r²SCAN run on barium iron tantalate (Ba₂FeTaO₆) in Fm3̄m (remark: not the ground state) finished: calculated band gap = 1.19 eV
GW (G0W0 from r2SCAN) run on Sb₂Se₂Te in C2/m finished: calculated band gap = 0.61 eV
optB88-vdW run on Al₂In₃PSb₄ in R3m, +1% biaxial strain parallel to (0001) finished: calculated band gap = 0.00 eV
r²SCAN run on In₃As₂S in P3̄m1 finished: calculated band gap = 0.00 eV
HSE run on MgCaSrS₃ in C2/c, using the SrCaMgSe₃ cell parameters finished: calculated band gap = 3.45 eV
LAK run on Tl₂H₂I₃Br in Fmm2, biaxially strained by +1% in the (001) plane, cell otherwise fixed finished: calculated band gap = 2.77 eV
r2SCAN+SOC run on AlGa₂Y₄ in R3̄m finished: calculated band gap = 0.00 eV
DD-RSH-CAM run on In2GaF5 in I4mm finished: calculated band gap = 4.52 eV
HSE run on PbAl₂Co₂Si in Imma finished: calculated band gap = 0.00 eV
optB88-vdW run on Al₄Ir₅Hf in P4/mmm finished: calculated band gap = 0.00 eV
GGA-PBEsol run on Mg2Cd2HgTe5 in R3m finished: calculated band gap = 0.51 eV
HSE run on SnSi3O8 in Pmmm finished: calculated band gap = 5.15 eV
GW (G0W0 from PBEsol) run on hexagonal gallium nitride, uniaxial [112̄0] strain of +2.4% (remark: doubtful: the result may have an error that comes from the set-up or the analysis) finished: calculated band gap = 2.91 eV [experiment: unstrained GaN (wurtzite, P63mc): band gap 3.4 eV (at Γ)]
HSE12s run on SnGe₉ in Cm finished: calculated band gap = 0.48 eV [experiment: Ge0.9Sn0.1 (alloy, Fd-3m): smallest direct gap 0.53 eV (film, 59 nm, 82 K, photovoltage spectroscopy)]
HISS run on Zr₃C₂ in R3m finished: calculated band gap = 0.00 eV
r2SCAN-L run on TlCuHfSe3 in Cmcm finished: calculated band gap = 0.59 eV
HSEsol run on Co₂NbMg in P4/mmm, using the MgNbPt₂ cell parameters finished: calculated band gap = 0.00 eV
HSE run on SrCuO2 in Cmcm, at 7.5 GPa finished: calculated band gap = 0.00 eV [experiment: SrCuO2 (Cmcm) at ambient pressure: band gap 1.42 eV (single crystal, 300 K, polarized absorption)]
HSEsol run on PS₂ in C2/m finished: calculated band gap = 1.34 eV
r2SCAN+rVV10 run on Ca8CoPt in Fm-3m finished: calculated band gap = 0.00 eV
HSEsol run on SnZnHf₄C₂ in P6̄m2 finished: calculated band gap = 0.00 eV
r2SCAN0 run on CdPb₂TeO₆ in Fm3̄m finished: calculated band gap = 4.74 eV
r²SCAN run on ScCdAsS in R3m finished: calculated band gap = 1.80 eV
PBE0 run on LaY3Pd4O10 in Pm, -1.2% biaxial strain in the (001) plane finished: calculated band gap = 3.79 eV